- RbCeOSe [Pmm2], (001) biaxial strain, ε = +1.2%: GGA-PBEsol a 4.001 Å, cell parameter along the b axis 5.483 Å, lattice parameter c 5.587 Å, mass density 4.343 g/cc, mean nearest-neighbour (NN) spacing 2.558 Å, shortest O nearest-neighbour distance 2.188 Å
- CeNi2Si2 [I4/mmm]: GGA-PBEsol mean atomic volume 15.0 A^3/atom [experiment: volume 15.60 Å³/atom (diffraction)]
- SbInS2Te [Imm2]: PET-OMAD-S (machine-learned potential) mean atomic volume 31.5 A^3/atom
- LiGaSSe [P3m1]: DFT-LDA mean atomic volume 19.9 A^3/atom
- ZrSnHf2Si4O16 [Immm], (001) biaxial strain, ε = -3.6%: r2SCAN+D3(BJ)-ATM orientationally averaged effective hole mass (harmonic average) 1.575 m_0, strain energy per atom 42.83 meV atom⁻¹, avg. in-plane stress (+ = tension) -19.55 GPa
- CdZnO2 [P3m1]: HSE06+D3(BJ) computed Eg 1.46 eV
- SnSi7 [P-43m]: GGA-PBEsol mean atomic volume 21.6 A^3/atom
- ZnSnNAs [R3m]: PET-OMAD-S (machine-learned potential) mean atomic volume 18.7 A^3/atom
- SiGe [P3m1], +1.6% biaxial strain in the (0001) plane: LAK computed Eg 0.81 eV [experiment: Si0.5Ge0.5 (alloy, amorphous): optical gap 1.45 eV (film, hydrogenated a-Si,Ge:H, about 50 at.% Ge, glow discharge, Tauc plot)]
- PbSn2Se3 [P-3m1], -1.5% uniaxial strain along [0001]: SevenNet-l3i5 (machine-learned potential) mean atomic volume 28.5 A^3/atom
- TiSn3S8 [R-3m]: r2SCAN meta-GGA orientationally averaged effective hole mass (harmonic average) 0.973 m_0
- ordered Sc0.25In0.25Al0.5N [Pm], (100) biaxial strain, ε = +1.5%: GW (G0W0 from PBE) computed Eg 3.03 eV
- ordered SnSe0.5Te0.5 [P4/mmm], (100) biaxial strain, ε = +2.25%: r2SCAN+rVV10 mean atomic volume 30.2 A^3/atom
- α-trimagnesium diantimonide: SevenNet-0 (machine-learned potential) elastic tensor component C44 17.76 GPa, Poisson's ratio (Hill) 0.334, polycrystalline longitudinal elastic wave velocity vl 3.927 km s⁻¹, speed of sound (shear waves, polycrystal) 1.962 km s⁻¹, Debye temperature from elastic constants 219.3 K [experiment: longitudinal speed of sound 3.794 km/s (polycrystal, resonant ultrasound spectroscopy), transverse speed of sound 1.984 km/s (polycrystal, resonant ultrasound spectroscopy), Debye temperature 241 K (single crystal, calorimetric, T^3 term of low-temperature heat capacity)]
- ordered ZnS0.25Se0.25Te0.5 [Amm2]: PBE0 computed Eg 2.32 eV
- Ru2Si [P6_3/mmc], P = 6 GPa: r2SCAN meta-GGA mean atomic volume 12.9 A^3/atom
- ordered YSc0.5In0.5N2 [I4/mmm], (110) biaxial strain, ε = +2%: PET-OMAD-S+D3(BJ) (machine-learned potential) strain energy per atom 11.19 meV atom⁻¹, avg. in-plane stress (+ = tension) 6.929 GPa
- R8 Ge [R-3]: GFN1-xTB (tight binding) mean atomic volume 22.4 A^3/atom [experiment: Ge (Fd-3m): volume 22.63 Å³/atom (diffraction)]
- ordered BaZr0.5Ti0.5O3 [Pmm2], starting from the Pm structure: MACE-MPA-0+D3(BJ) (machine-learned potential) total energy with respect to the Pmm2 structure 0.00 meV atom⁻¹
- hcp titanium: DFT-LDA mean atomic volume 16.1 A^3/atom [experiment: volume 17.66 Å³/atom (diffraction)]
- CsRbFCl [P4/mmm]: GGA-PBEsol (remark: without LO-TO splitting) top zone-centre optical mode 172 cm^-1
- SrWO2Se [P4/mmm]: revPBE D(E) averaged from about 0.2 eV below to about 0.2 eV above EF 0.536 states/eV per atom
- LaAl3C3 [P6_3/mmc]: PW91 D(E) averaged from about 0.4 eV below to about 0.4 eV above EF 0.166 states/eV per atom
- gallium(II) selenide, free-standing 2D crystal: GGA-PBE mean nearest-neighbour (NN) spacing 2.479 Å, thickness between the outermost atoms 5.312 Å, a 3.848 Å, cell parameter along the b axis 22.47 Å, average distance from the Se site to its 3 nearest neighbors 2.509 Å